Computed values

SnCd3Hf4O12 in Im-3 / DFT-PBEsol (remark: doubtful) / CBM effective mass: 1.26 m_0
trigonal HfTaCN in P3m1 / DFT-r2SCAN (remark: doubtful: it includes the strain energy of another functional's geometry) / formation energy per atom: -0.88 eV atom⁻¹
monoclinic Sc₄InGaN₆ in C2/m / PET-MAD-S 1.6 (machine-learned potential) / average volume per atom: 11.3 A^3/atom
A15 Cr₃Si / DFT-PBE / average volume per atom: 11.4 A^3/atom [lab value: volume 11.81 Å³/atom (diffraction)]
TiW2MoSi8 in Cmmm / PET-OMat-S (machine-learned potential) (remark: without LO-TO splitting) / ω_max(Γ): 417 cm⁻¹
orthorhombic AuPb₂Sn₂ in Aea2 / SevenNet-0 (machine-learned potential) (remark: doubtful: it relaxed to a cell whose proportions differ from the given one's by over 8%) / formation energy per atom: -0.09 eV atom⁻¹
3C-SiC in F4̄3m, +4.5% (001) biaxial strain / PET-OMat-S (machine-learned potential) / strain energy per atom: 50.85 meV/atom / mean in-plane stress σ∥ (positive = tensile): 16.23 GPa
cubic ordered Sr₀.₅Ca₀.₅Ti₀.₅Zr₀.₅O₃ in F4̄3m / DFT-PBE / CBM effective mass: 0.61 m_0
monoclinic Ni₃Fe in P2/m / DFT-PBEsol / average volume per atom: 10.6 A^3/atom [lab value: Ni3Fe (Pm-3m): volume 11.14 Å³/atom (diffraction)]
wurtzite CdS in P6₃mc / PET-OMAD-S (machine-learned potential) / formation energy per atom: -0.63 eV atom⁻¹ [lab value: formation enthalpy -161.9 kJ/mol (greenockite, 298.15 K)]
monoclinic ordered Hf₀.₅Ti₀.₅Si in P2₁/m / LAK / density of states N(E) averaged over approximately EF ± 0.2 eV: 0.237 states/eV per atom
tetragonal HfTa₂C₃ in I4/mmm, uniaxially strained by +1.6% along [100] / DFT-PBEsol / lattice constant c: 13.43 angstrom / density: 13.97 g/cm3 / nearest-neighbor distance averaged over all atoms: 2.226 angstrom / shortest bond length from Hf to its first coordination sphere: 2.258 angstrom / maximum first-shell bond length around hafnium: 2.267 angstrom / average strain perpendicular to the loading direction: -0.392 %